{"compound": "Ag2InSn", "space_group": "P-6m2", "system": "-1.5% uniaxial strain parallel to [0001]", "method": "PBE", "lattice constant a [Å]": 3.342, "lattice constant c [Å]": 9.159, "density [g/cm³]": 8.421, "mean distance to the nearest neighbour [Å]": 2.974, "shortest distance from Ag to its first shell of neighbours [Å]": 2.954, "longest distance from Ag to its first shell of neighbours [Å]": 3.342}
{"compound": "Bi2Sb2Se3Te3", "space_group": "R3m", "method": "PBE+D3(BJ)", "lattice constant a [Å]": 4.206, "lattice constant c [Å]": 58.31, "density [g/cm³]": 7.146, "mean distance to the nearest neighbour [Å]": 2.982, "shortest distance from Sb to its first shell of neighbours [Å]": 2.980, "longest distance from Sb to its first shell of neighbours [Å]": 3.017}
{"compound": "Nb2W2Mo", "space_group": "I4/mmm", "system": "+4.5% biaxial strain in the (001) plane", "method": "LDA", "lattice constant a [Å]": 3.312, "lattice constant c [Å]": 15.43, "density [g/cm³]": 12.74, "mean distance to the nearest neighbour [Å]": 2.787, "shortest distance from Mo to its first shell of neighbours [Å]": 2.799, "longest distance from Mo to its first shell of neighbours [Å]": 2.799}
{"compound": "Ti2Ga", "space_group": "P63/mmc", "system": "-1% uniaxial strain parallel to [11-20]", "method": "PBE", "lattice constant a [Å]": 4.534, "lattice constant c [Å]": 5.477, "density [g/cm³]": 5.678, "mean distance to the nearest neighbour [Å]": 2.649, "shortest distance from Ti to its first shell of neighbours [Å]": 2.605, "longest distance from Ti to its first shell of neighbours [Å]": 2.969, "lab value": "unstrained Ti2Ga (NiAs type, P63/mmc): a = 4.51 Å"}
{"compound": "IrCuAl6", "space_group": "P-6m2", "system": "at 7.5 GPa", "method": "r2SCAN", "lattice constant a [Å]": 4.223, "lattice constant c [Å]": 7.481, "density [g/cm³]": 6.003, "mean distance to the nearest neighbour [Å]": 2.444, "shortest distance from Al to its first shell of neighbours [Å]": 2.436, "longest distance from Al to its first shell of neighbours [Å]": 2.765}
{"compound": "Li4V3Co3O12", "space_group": "F222", "method": "PBE+U", "lattice constant a [Å]": 5.621, "lattice constant b [Å]": 8.886, "lattice constant c [Å]": 16.93}
{"compound": "Te2SO9", "space_group": "Cmmm", "system": "at a pressure of 4 GPa", "method": "PBE", "lattice constant a [Å]": 7.044, "lattice constant b [Å]": 11.89, "lattice constant c [Å]": 3.759, "density [g/cm³]": 4.548, "mean distance to the nearest neighbour [Å]": 1.786, "shortest distance from Te to its first shell of neighbours [Å]": 1.879}
{"compound": "Sn3As2", "space_group": "Pn-3m", "system": "at a pressure of 1 GPa", "method": "PBEsol", "lattice constant a [Å]": 6.642, "density [g/cm³]": 5.734, "mean distance to the nearest neighbour [Å]": 2.876, "shortest distance from Sn to its first shell of neighbours [Å]": 2.876, "longest distance from Sn to its first shell of neighbours [Å]": 2.876, "change in volume [%]": -1.994}
{"compound": "YNbO4", "space_group": "P-4m2", "method": "PBEsol", "lattice constant a [Å]": 3.556, "lattice constant c [Å]": 5.349, "density [g/cm³]": 6.034, "mean distance to the nearest neighbour [Å]": 2.089, "lab value": "YNbO4 (β-fergusonite, C2/c): density = 5.57 g/cm³ (calculated from cell)"}
{"compound": "Sr2TiRuO6", "space_group": "P4/mmm", "method": "PBEsol", "lattice constant a [Å]": 3.884, "lattice constant c [Å]": 7.841, "density [g/cm³]": 5.899, "mean distance to the nearest neighbour [Å]": 2.098, "shortest distance from O to its first shell of neighbours [Å]": 1.932, "longest distance from O to its first shell of neighbours [Å]": 1.988}
{"compound": "Mg2Pt2TlHgSi2", "space_group": "P3m1", "system": "+1.6% (0001) biaxial strain", "method": "PBE", "lattice constant a [Å]": 4.273, "lattice constant c [Å]": 21.45, "density [g/cm³]": 8.814, "mean distance to the nearest neighbour [Å]": 2.696, "shortest distance from Tl to its first shell of neighbours [Å]": 3.190, "longest distance from Tl to its first shell of neighbours [Å]": 3.811}
{"compound": "hexagonal La2O3", "space_group": "P-3m1", "method": "PBE", "lattice constant a [Å]": 3.938, "lattice constant c [Å]": 6.182, "density [g/cm³]": 6.517, "mean distance to the nearest neighbour [Å]": 2.443, "shortest distance from La to another atom [Å]": 2.368, "lab value": "a = 3.937, c = 6.132 Å (P-3m1 lanthanum oxide, powder XRD), density = 6.51 g/cm³ (hexagonal, X-ray)"}
{"compound": "BaB6", "space_group": "Pm-3m", "system": "-1.5% biaxial strain in the (111) plane", "method": "PBEsol", "lattice constant a [Å]": 4.217, "density [g/cm³]": 4.479, "mean distance to the nearest neighbour [Å]": 1.916, "shortest distance from B to its first shell of neighbours [Å]": 1.722, "longest distance from B to its first shell of neighbours [Å]": 1.769, "strain normal to the (111) plane [%]": 0.870, "lab value": "unstrained BaB6 (CaB6 type, Pm-3m): a = 4.28 Å (X-ray diffraction); unstrained BaB6 (cubic, Pm-3m): density = 4.36 g/cm³ (289 K)"}
{"compound": "ordered Hf0.5Zr0.5NbO4", "space_group": "P2/m", "system": "-1.5% uniaxial strain parallel to [010]", "method": "PBE", "lattice constant a [Å]": 6.208, "lattice constant b [Å]": 3.515, "lattice constant c [Å]": 6.229, "density [g/cm³]": 7.543, "mean distance to the nearest neighbour [Å]": 2.171, "shortest distance from Nb to its first shell of neighbours [Å]": 2.163}
{"compound": "Ru2AsS", "space_group": "Pmm2", "method": "LDA", "lattice constant a [Å]": 2.853, "lattice constant b [Å]": 3.514, "lattice constant c [Å]": 5.831, "density [g/cm³]": 8.778, "mean distance to the nearest neighbour [Å]": 2.374}
{"compound": "ZrMnSn2", "space_group": "Pmm2", "system": "AFM, alternating (001) planes", "method": "PBEsol", "lattice constant a [Å]": 3.300, "lattice constant b [Å]": 4.389, "lattice constant c [Å]": 5.578, "density [g/cm³]": 7.886, "mean distance to the nearest neighbour [Å]": 2.869}